Calculated properties

## monoclinic Ag2RbK3Sb2 (Pm)
r²SCAN results
atomic volume: 35 Å3/atom

## hexagonal InTi4SiN2 (P-6m2)
GGA-PBEsol results
atomic volume: 13 Å3/atom

## cubic GaCuZr6 (Pm-3)
rSCAN results
atomic volume: 20 Å3/atom

## tetragonal LiAuSrSi2 (I-4m2)
WC results
atomic volume: 19 Å3/atom

## monoclinic AgPtCaSr (C2)
HSE results
atomic volume: 27 Å3/atom

## hexagonal MgSrOTe (P63mc)
HISS results
atomic volume: 25 Å3/atom

## orthorhombic CdHgBeTe3 (Imm2)
SevenNet-0 (machine-learned potential) results
atomic volume: 31 Å3/atom

## orthorhombic Pb4GeSn3 (Amm2), -1.6% isotropic strain within the (010) plane
GGA-PBEsol results
atomic volume: 36 Å3/atom

## trigonal Mg2SeTe (P3m1)
AM05 results
atomic volume: 30 Å3/atom

## rock-salt SnTe (Fm-3m), uniaxially strained by -0.75% along [001]
vdW-DF3-opt1 results
atomic volume: 31 Å3/atom
experiment: unstrained SnTe (Fm-3m): volume 31.11 Å³/atom (diffraction)

## rhombohedral Tl6Si5 (R-3c)
PET-MAD-S 1.6 (machine-learned potential) results
atomic volume: 26 Å3/atom

## trigonal SnHf2Se6 (P-3m1)
rev-vdW-DF2 results
atomic volume: 26 Å3/atom

## Tl2Ga3P3S3 (Pm)
r2SCAN+SOC results
atomic volume: 24 Å3/atom

## rhombohedral GdNaSe2 (R-3m), -2.4% isotropic strain within the (0001) plane
HSE results
atomic volume: 25 Å3/atom

## cubic Cu3SbS4 (P-43m)
r²SCAN results
atomic volume: 19 Å3/atom
experiment: Cu3SbS4 (I-42m): volume 19.49 Å³/atom (diffraction)

## hexagonal SnGe (P-6m2)
GGA-PBEsol results
atomic volume: 29 Å3/atom

## trigonal WPbBaO6 (P312)
GGA-PBEsol results
atomic volume: 16 Å3/atom

## tetragonal GeSe2 (P41212)
OFR2 results
atomic volume: 26 Å3/atom

## tetragonal Re3Ta (P4/nmm)
HSE results
atomic volume: 15 Å3/atom

## triclinic LiS8 (P-1)
LDA results
atomic volume: 19 Å3/atom

## KRbAuBr3Cl (Pm)
SOGGA11 results
atomic volume: 47 Å3/atom

## Sc4Se3Te3 (Cm)
HSE06+D3 results
atomic volume: 27 Å3/atom

## monoclinic InAl3Mg2O8 (Cm)
LDA results
atomic volume: 9 Å3/atom

## hexagonal IrSb (P63/mmc)
HSE results
atomic volume: 19 Å3/atom

## orthorhombic Al4P2AsSb (Pmm2), 2 GPa
PET-OMAD-S+D3(BJ) (machine-learned potential) results
atomic volume: 22 Å3/atom

## CsKNa2Te2 (P4mm), +1.2% biaxial strain in the (110) plane
mBEEF results
atomic volume: 39 Å3/atom

## tetragonal ZnV3 (P4/mmm)
HSE results
atomic volume: 13 Å3/atom

## tetragonal La2Mg3Ba (P4/mmm), uniaxially strained by -1.5% along [110]
HSE results
atomic volume: 34 Å3/atom

## hexagonal AuLiBa2As2 (P-6m2), +1% isotropic strain within the (10-10) plane
HSE results
atomic volume: 28 Å3/atom

## hexagonal SnAgMg (P63/mmc)
HSE results
remark: doubtful: it relaxed to a cell whose proportions differ from the given one's by over 8%
atomic volume: 22 Å3/atom

## trigonal AlGa3P2Sb2 (P3m1), uniaxially strained by -2% along [11-20]
PET-OMat-S (machine-learned potential) results
atomic volume: 25 Å3/atom

## rhombohedral GeBi2Se4 (R-3m)
GFN1-xTB (tight binding) results
atomic volume: 24 Å3/atom